DFT results

We ran rev-vdW-DF2 on hydrogen outdiffusion at the iridium (111) surface (the most weakly bound atom of an adsorbed layer of 15.5 H atoms/nm² (9 per cell), with the others left on the surface, from its most stable site up to 2.15 Å deep to that on the surface) (remark: not checked against measurements; a lower route may have been missed; rough, as the saddle is mainly a motion of other atoms) and found that its ZPE correction to E_a is -0.04 eV and its rate prefactor ν at 300 °C is 9.9e+12 s⁻¹. We ran HSE06-D3(BJ)//r2SCAN+rVV10 on the reaction N2(g) → N2* (addition to dangling bonds; one N atom bonds to each site) at an atom of a step's edge and the lower terrace's nearest (bare C and bare Si) on otherwise H-terminated 4H-SiC(0001) with bilayer steps (2.62 nm² cell) (remark: not checked against measurements) and found that its ΔE_rxn from the separated reactants to the product is -0.55 eV. We ran B2GP-PLYP-D3(BJ)//ωB97X-D3(BJ) on gaseous CuHCl (name: chlorohydridocopper) (remark: not checked against measurements) and found that its vertical ionization energy is 11.03 eV and its adiabatic ionization potential with rearrangement of the cation is 6.74 eV. We ran r2SCAN+rVV10 on one CH4 molecule in a-SiCN:H (21 at.% H, Si46N32C26H28) (at one cell's bottleneck, in a ring of 11 Si, 5 C and 6 N atoms, centred 1.82 Å from the nearest atom of the undisturbed glass, closest contact H to H 1.73 Å, at the transition state) (remark: the glass is a bond-switching model; for the intact gas, which may also react with the glass) and found that its guest harm. vib. freq. (highest, glass fixed) is 3210 cm^-1, its harmonic vibrational frequency of the guest's 2nd highest mode with the glass atoms frozen is 3180 cm^-1, its 3rd highest harmonic vibrational wavenumber of the guest in the rigid glass is 3120 cm^-1, its harmonic vibrational frequency of the guest's 4th highest mode with the glass atoms frozen is 3010 cm^-1, its harmonic vibrational frequency of the guest's 5th highest mode with the glass atoms frozen is 1560 cm^-1 and its harmonic vibrational frequency of the guest's 6th highest mode with the glass atoms frozen is 1540 cm^-1. We ran ωB97M-V/SMD//B3LYP-D4 on F⁻-mediated splitting of Si(CH3)2(NH2)-NHSiH3 (SiCN model cluster) at its Si–N bond under aqueous conditions (3 further explicit waters, etchant at 1 mol/L, associative path) (remark: this method missed its lab check) and found that its E_elec(RC) rel. to isolated reactants is -43.8 kJ mol⁻¹, its ΔE_elec of TS1 (Si-F formation) vs. separated reactants is 4.5 kJ mol⁻¹, its electronic energy of the intermediate (IM, adduct) relative to the separated-reactant asymptote is -4.3 kJ mol⁻¹, its relative electronic energy of transition state 2 (Si-N scission and H transfer, separated reactants as zero) is 26.8 kJ mol⁻¹ and its product complex (PC) electronic energy relative to infinitely separated reactants is -8.2 kJ mol⁻¹. When gaseous BH3(py) (name: trihydrido(pyridine)boron) is calculated with PBE0-D3(BJ)//ωB97X-D3(BJ) (remark: not checked against measurements), the vertical ionization energy is 9.45 eV, the adiabatic ionization potential is 8.26 eV, the EA_vert is 0.27 eV, the EA_adiab is 0.59 eV and the vertical detachment energy of the anion is 0.67 eV. When the P_Si-B_Si associate in alpha-quartz SiO2 (P3221, #154) (charge 0, C1 symmetry, local vibrational mode: the 3rd highest of 6, mainly a stretch of O-P) is calculated with r2SCAN (remark: its lab check passed, but had no case like this), the harmonic vibrational wavenumber is 1304 cm^-1, the ω_harm (defect B: ¹¹B → ¹⁰B) is 1306 cm^-1 and the ω_harm (¹⁶O→¹⁸O, one O at 1.46 Å from defect P) is 1272 cm^-1. We ran r2SCAN on an O atom (bonded to 1 Ga and 3 Zn at 1.92 to 2.31 Å) in amorphous InGaZnO4 cooled from the melt at 270 K/ps (defect-free, quenched sample 8) (remark: such values missed their lab check; a learned potential made the glass) and found that its ¹⁷O C_Q is -2.91 MHz and its η_Q is 0.86. When the decomposition of adsorbed Al(CH3CH(CH2)CH3)Br to adsorbed AlBr and CH3CH(CH2)CH3 on the Al/Sc termination of Al3Sc(111) is calculated with rev-vdW-DF2 (remark: this method missed its lab check), the E_TS − E_IS, with the adsorbed reactant as initial state is 1.18 eV. When the reaction Ru(Cp)* → Ru(cyclo[CCHCHCHCH])* + H* on Al-terminated RuAl(100) is calculated with optB88-vdW//rev-vdW-DF2 (remark: the same calculation in rev-vdW-DF2 missed its lab check), the E_TS − E_IS, with the adsorbed reactant as initial state is 2.35 eV. When the point defect W_B in cubic BN (F-43m, #216) (charge +1, 2 unpaired electrons, no free-carrier scattering, 1e20 defects/cm³) is calculated with HSE06 (partly with r2SCAN force constants) + T-matrix and Boltzmann transport (remark: the same calculation in r2SCAN missed its lab check on dopants that give free carriers; leaves out scattering by the defect's spin or reorientation; from a small supercell, whose images affect the defect strongly), the average defect scattering rate of 3 THz phonons from mass contrast alone is 8.7 ns⁻¹, the average defect scattering rate of 4 THz phonons from mass contrast alone is 71 ns⁻¹, the average defect scattering rate of 6 THz phonons from mass contrast alone is 660 ns⁻¹, the average defect scattering rate of 8 THz phonons from mass contrast alone is 120 ns⁻¹, the average defect scattering rate of 12 THz phonons from mass contrast alone is 57 ns⁻¹ and the average defect scattering rate of 16 THz phonons from mass contrast alone is 55 ns⁻¹. We ran ωB97X-D3(BJ) on gaseous InH2(NHMe)⁻ (doublet, anion of: dihydrido(methylamido)indium) and found that its zero-point energy correction is 1.716 eV. We ran r2SCAN on an O atom (bonded to 4 In; 3.57 Å from the defect) at interstitial H (charge +1; as a hydroxyl; nearest metals Zn at 2.3 Å, Zn at 2.6 Å, In at 2.6 Å, In at 2.6 Å and Ga at 2.8 Å) in amorphous In-Ga-Zn oxide (In:Ga:Zn = 5:1:3) (remark: not checked against measurements; a learned potential made the glass; without the cell's charged background, about 0.2 eV higher per unit of positive charge; with the core hole its sign may differ) and found that its O 1s XPS binding energy shift (initial-state approximation) referenced to the mean of all O sites in the defect-free film is 0.53 eV and its O 1s binding energy shift without final-state effects, relative to the same atom in the absence of the defect is 0.01 eV. When an In atom (bonded to 5 O and 1 H; to 6 O without the defect; 2.18 Å from the defect) at an O vacancy holding two H (charge 0; as two H on metals; the missing O was bonded to 3 In and 1 Ga; nearest metals In at 2.2 Å, In at 2.2 Å, In at 2.2 Å, Ga at 2.3 Å and In at 3.1 Å) in amorphous In-Ga-Zn oxide (In:Ga:Zn = 4:1:1) is calculated with LAK on r2SCAN geometries (remark: such values missed their lab check, which had only other elements; a learned potential made the glass), the QCC C_Q for In-115 is 132 MHz. We ran rev-vdW-DF2 on CH2C(O)CHC(CH)O adsorbed on the Rh(111) surface precovered with 4.0 × 10^14 N atoms/cm² (1.01 nm² cell) (remark: this method missed its lab check on clean surfaces) and found that its E_f [CH4(g)/H2O(g)/H2(g) reference] is 6.00 eV and its ΔΔE_ads vs. clean surface (positive = weaker binding) is 0.46 eV. We ran HSE06 on tetragonal Zr2Zn (I4/mmm, #139) (r2SCAN structure) (remark: the lattice has imaginary phonons at 295 K in one or more functionals) and found that its ballistic conductance per unit area across the (001) plane is 0.392 ×10¹⁵ S/m², its ballistic conductance per unit area across the (100) plane is 0.613 ×10¹⁵ S/m², its ballistic conductance per unit area across the (110) plane is 0.584 ×10¹⁵ S/m², its ballistic conductance per unit area across the (101) plane is 0.602 ×10¹⁵ S/m² and its ballistic conductance per unit area across the (111) plane is 0.580 ×10¹⁵ S/m². When interstitial Al in Al6Re (Cmcm) is calculated with PBEsol (remark: the same calculation in r2SCAN missed its lab check on diffusion in compounds), the activation energy for migration along [100] is 0.58 eV, the activation energy for diffusion along a (formation + migration), stoichiometric crystal at 300 °C is 1.93 eV, the E_m along b is 0.58 eV, the activation energy for diffusion along b (formation + migration), stoichiometric crystal at 300 °C is 1.93 eV, the c-axis migration barrier is 0.40 eV and the E_a of diffusion along [001], formation energy included, stoichiometric material at 300 °C is 1.75 eV. We ran transition-state theory on ωB97M-V//r2SCAN+rVV10 on the reaction [C2H3O2]* + HfCp2Me2 → Me* + [C2H3O2]Hf(C5H5)2Me* (HfCp2Me2 = bis(cyclopentadienyl)dimethylhafnium) at a full inhibitor layer of acetic acid (bound by AcOH + OH* → C2H3O2* + H2O; 6.7 per nm²), less one molecule per cell, on amorphous HfO2 film surface with an areal OH density of 6.7/nm² (1.19 nm² cell, gas at 10 Pa) (remark: not checked against measurements; an unconfirmed saddle; one patch of a glass that a learned potential made; with estimated vibrations) and found that its log10 of the rate constant from the adsorbed state in s⁻¹ at 250 °C is -3.0. When one HF molecule in Si22C22O33H66 model of organosilicate glass (SiCOH) with a methyl-to-silicon ratio of 1 (at one cell's bottleneck, centred 1.2 Å from the nearest atom of the undisturbed glass, closest contact H to O 1.58 Å) is calculated with r2SCAN+rVV10 (remark: not checked against measurements; the glass is a bond-switching model; one of the path's saddles is unconfirmed, so the barrier may be too low; a lower path may be missing), the activation energy of permeability (peak of the lowest-barrier path across the glass, gas-phase reference) is -0.23 eV, the bottleneck energy of the easiest diffusion path through the glass, relative to the most stable site is 0.33 eV and the zero-point energy correction to the permeation barrier is 0.08 eV. When the reaction Mo(CO)6 → Mo(CO)5* + CO* at a full inhibitor layer of thiophene (bound by thiophene → C4H4S*; 2.7 per nm²) on bare W(110) surface (1.48 nm² cell) is calculated with rev-vdW-DF2//r2SCAN+rVV10 (remark: not checked against measurements; other bonds change too), the final-state energy with products adsorbed, relative to reactants at infinite separation is -2.62 eV. We ran PBE0-D3(BJ)//ωB97X-D3(BJ) on gaseous HO2 (name: hydroperoxyl radical) (remark: this method's mean absolute error is over its lab check's limit) and found that its EA_adiab is 0.72 eV. We ran HSE06 on r2SCAN geometries on Ni interstitial in carbon-doped oxide (SiCOH) with CH3:Si = 2:3 (Fermi level at mid-gap) (remark: not checked against measurements; the glass is a bond-switching model; a higher charge may be more stable) and found that its thermodynamically stable charge state is 1 e. When Ti(CH3CH(CH3)O)(CH3C(CH3)O) adsorbed on Si-terminated C49-TiSi2(021) (axes a < c < b) is calculated with rev-vdW-DF2 (remark: this method missed its lab check; the surface itself rearranges), the formation energy ΔE_f with respect to solid titanium and gaseous CH4, H2O and H2 is 0.32 eV. We ran r2SCAN+rVV10 on the reaction Zn* + 2 F* + Hacac(g) → Zn vacancy + ZnF(acac)(g) + HF(g) at a top Zn atom (originally bonded to 5 F) on ZnF2 (110) surface (1.65 nm² cell) (remark: this method missed its lab check on which materials etch) and found that its ΔE_overall per atom removed is 3.48 eV. We ran r2SCAN+rVV10 on a C atom (bonded to 3 H and Al; one of 3 alike) of intact adsorbed AlMe3 on amorphous Si3N4 with 4.3 NH2 and 4.3 NH per nm² (coverage 0.86 per nm²) (remark: one small patch, and a learned potential made the glass; the surface is metastable, as it has a lower form) and found that its min. C-H bond distance is 1.09 Å, its longest C–H bond is 1.10 Å, its bonded C–Al distance is 1.98 Å and its height h above the top non-H atom of the adsorbate-free slab is 0.0 Å. We ran ωB97M-V//ωB97X-D3(BJ) on gaseous RhF3⁻ (anion of: rhodium trifluoride) (remark: a ground state's spin is unsure) and found that its spin multiplicity of the ground state is 2. When CH2C(ads) on the mixed Ni–Si termination of NiSi(010) (unit cell edges b < a < c) is calculated with rev-vdW-DF2, the Bader charge on the adsorbate (net) is -1.39 e, the adsorption-induced work function change at a coverage of one adsorbate per 1.16 nm² is -0.23 eV and the harmonic ν_max of the adsorbate is 3073 cm^-1. When the aqueous species TiO(C2H5NO2)(H2O)4²⁺ (distorted octahedral, singlet, ligand bound by 1 carboxyl O, protonated at amine N; ligand, in any protonation state: glycinate) is calculated with B3LYP-D4/C-PCM with no outer waters, the O-H bond distance (most positive H) is 0.972 Å, the zero-point energy (ZPE) is 487.2 kJ mol⁻¹ and the coordination number of the Ti center is 6. When the gas-phase dissociative electron attachment e⁻ + As(vinyl) → As + C2H3⁻ is calculated with ωB97M-V//ωB97X-D3(BJ) (remark: not checked against measurements), the thermochemical threshold E_th(0 K) is 2.18 eV. When trigonal Ta2N (P-31m, #162) is calculated with PBEsol on rescaled r2SCAN geometries, the formation energy is -1.05 eV atom⁻¹. Experiment gives it a formation enthalpy of -270.7 kJ/mol (298.15 K, combustion bomb calorimetry). We ran HSE06-D3(BJ)//r2SCAN+rVV10 with a ωB97M-V cluster correction on the etch step H2O2(g) → H2O (near the surface, with no covalent bond to it) + O (on its neighbour Si and the site's own Si), with the surface's Si-Si (the named bond) parted (the first reaction of H2O2 near the Si-Si back bond of (*Si)2Si(OH)2; once the site has reacted with 1 H2O) on Si(111) covered by 1 ML H (one per top Si atom) (1.15 nm² cell) (remark: not checked against measurements) and found that its E_ads of the reactant prior to reaction (more negative = stronger binding) is -0.48 eV and its ΔE from the separated reactants to the product is -5.67 eV. We ran HSE06 on N_O in amorphous In-Ga-Zn-O (In:Ga:Zn = 10:1:1) (at an O site originally bonded to Ga at 1.84 Å, In at 2.04 Å, In at 2.14 Å) (remark: a learned potential made the glass; not checked against measurements, and a related check on crystals missed; one site in one model) and found that its (1+/1-) charge transition level above the VBM is 1.41 eV.